DFT results

r2SCAN run on BaB₆ (#221) finished: formation energy = -0.50 eV per atom [experiment: formation enthalpy -79.6 kcal/mol (298 K)]
r2SCAN run on LaAgTi₂O₆ (#155) finished: formation energy = -2.98 eV per atom
r²SCAN+rVV10 run on NiPdP₄ (#2) finished: formation energy = -0.45 eV per atom
r2SCAN run on Sr₂Sc₂Ta₃Fe₂Co₂Sb₅S₂ (#119) finished: formation energy = -0.90 eV per atom
HSE06+D3 run on CuN3 (I41/amd) finished: formation energy = 0.66 eV per atom [experiment: formation enthalpy 281 kJ/mol]
PBEsol run on Nb₃W (#225) finished: formation energy = -0.03 eV per atom
HSEsol run on P-AuBr finished: formation energy = -0.14 eV per atom [experiment: formation enthalpy -14 kJ/mol, or -0.07255 eV/atom (powder, 298.15 K, evaluated thermochemical table)]
r²SCANh run on MgGa(CN₂)N (#156) finished: formation energy = -0.52 eV per atom
r2SCAN run on KFeS₂ (#15) finished: formation energy = -1.01 eV per atom
r2SCAN run on GaAsO4 (I41md) finished: formation energy = -1.60 eV per atom [experiment: GaAsO4 (P3121): formation enthalpy -240.6 kcal/mol, or -1.739 eV/atom (298 K)]
r2SCAN run on BaSr₅O₆ (#12) finished: formation energy = -2.92 eV per atom
r2SCAN run on ordered TaW₀.₅Mo₁.₅ (#99) finished: formation energy = -0.17 eV per atom
r2SCAN run on Co₃Ga₄ (#229) finished: formation energy = -0.17 eV per atom
HSE06 run on Ba₈HfTi₇O₂₄ (#107) finished: formation energy = -3.25 eV per atom
r2SCAN run on MgCo2O4 (P2/m) finished: formation energy = -1.75 eV per atom
r2SCAN run on Zr₄Nb₄Ni (#139) finished: formation energy = -0.01 eV per atom